SevenNet-0 (machine-learned potential) predicts that Ca2ZrPbO6 (R3) has a Hill-averaged shear modulus GH of 53.73 GPa, a VRH Young's modulus of 139.9 GPa, an elastic constant C11 of 212.2 GPa, an elastic constant C12 of 103.6 GPa, an elastic constant C13 of 77.91 GPa and an elastic constant C33 of 147.0 GPa.
WC gives CdSnO3 (P21/m) (-2.25% uniaxial strain along [010]) an E(ε) − E(0) of 4.005 meV/atom and a uniaxial stress σ (positive in tension) of -3.767 GPa.
GGA-PBEsol predicts that Ba2Ag5LaSe5S (Cm) (remark: doubtful) has a static dielectric constant κ of 15.8.
HSE gives cinnabar-type CdTe (+1% uniaxial strain parallel to [1-100]) (remark: without LO-TO splitting) a highest optical phonon frequency at Γ of 160 cm⁻¹. As measured, unstrained CdTe (F-43m) has a highest zone-centre phonon of 141 cm⁻¹ (Raman scattering).